CdI2-type SnSe2, +2% uniaxial strain parallel to [0001]; rev-vdW-DF2; volume: 27 Å³/atom; vs experiment: unstrained SnSe2 (P-3m1): volume 25.74 Å³/atom (diffraction)
PdSr2 (Fm-3m); TM; volume: 34 Å³/atom
chalcopyrite AlCuS2 (I-42d), 2 GPa; GGA-PBEsol (remark: without LO-TO splitting); highest zone-center phonon frequency: 449 cm-1; vs experiment: AlCuS2 (I-42d) at ambient pressure: highest zone-centre phonon 446 cm⁻¹ (single crystal, 300 K, Raman scattering)
FrRbNa2OBr2 (I4mm); GGA-PBEsol; shear modulus (Hill average): 6.71 GPa; Young's modulus (Hill average): 17.36 GPa; elastic constant C11: 34.82 GPa; elastic constant C12: 21.34 GPa; elastic constant C13: 5.54 GPa; elastic constant C33: 13.84 GPa
KClF2 (R-3m); r²SCAN; static dielectric constant: 6
Hf3S4Se2 (P3m1); HISS+SOC; calculated smallest direct gap: 2.467 eV
Zn3Cd2S3Se2 (Imm2), biaxially strained by +3% in the (010) plane; GGA-PBEsol (remark: doubtful); static dielectric constant: 11
RbYTe2 (R-3m); r²SCAN; hole mass (harmonic mean over directions): 0.377 m_e
AlSb (P63/mmc), biaxially strained by -2% in the (0001) plane; DFT-LDA (remark: doubtful); energy relative to the unstrained cell: 4.344 meV/atom
La6Te4SO (C2/m), 8 GPa; MS-PBEl; density of states within about 0.4 eV of the Fermi level: 0.493 states/eV per atom
InZnAuSc (F-43m); PET-OMAD-S (machine-learned potential) (remark: without LO-TO splitting); highest zone-center phonon frequency: 191 cm-1
Al4AsSb3 (P3m1); r²SCAN; volume: 28 Å³/atom
TiMoVCrC2 (P4mm); GGA-PBEsol; calculated band gap: 0.0 eV
Ge3O4 (P21/c), +1.5% uniaxial strain parallel to [001]; rVV10; volume: 14 Å³/atom
GaAuBaGe2 (I-4m2); PET-MAD-S 1.6 (machine-learned potential) (remark: without LO-TO splitting); highest zone-center phonon frequency: 184 cm-1
Zn2BeSeTe2 (P3m1); r²SCAN; calculated smallest direct gap: 1.363 eV
SrPdFeGe2 (F222); GGA-PBEsol; density of states within about 0.4 eV of the Fermi level: 0.746 states/eV per atom; spin polarisation near the Fermi level: -20.19 %; highest zone-centre vibration of the computed cell: 250.1 cm⁻¹; largest spin moment on one atom: 1.943 μB
TiSc2N3 (Immm), keeping the Sc2ZrN3 lattice; r2SCAN+SOC; calculated band gap: 0.0 eV
Y2Se3 (R-3c); GGA-PBEsol; hole mass (harmonic mean over directions): 0.417 m_e; shear modulus (Hill average): 20.10 GPa; Young's modulus (Hill average): 54.60 GPa; elastic constant C11: 89.56 GPa; elastic constant C12: 56.78 GPa
AgAuF6 (P312); HSE; mean electron effective mass: 1.34 m_e
ferroelectric LiNbO3 (R3c), -0.5% biaxial strain in the (0001) plane; r²SCAN; lowest optical phonon at the zone centre (negative if imaginary): 158.4 cm⁻¹; mean lattice thermal conductivity at 300 K: 4.870 W/(m K); lattice thermal conductivity across the c axis at 300 K: 4.434 W/(m K); lattice thermal conductivity along the c axis at 300 K: 5.741 W/(m K); mean lattice thermal conductivity at 300 K with a single isotope of each element: 4.879 W/(m K); vs experiment: unstrained LiNbO3 (R3c): thermal conductivity 5.234 W/(m K) (295 K), thermal conductivity 4.5 W/(m K) (single crystal, in the basal plane, 300 K), thermal conductivity 4.4 W/(m K) (single crystal, along c, 300 K)
W3S2Se4 (P3m1), keeping the Pt3S2Se4 lattice; HSE; calculated band gap: 0.0 eV
K2Sb2SSe3 (P1); GGA-PBEsol; elastic Debye temperature: 151.8 K
Ta3NbW2C3 (P3m1); PET-OMat-S (machine-learned potential); volume: 14 Å³/atom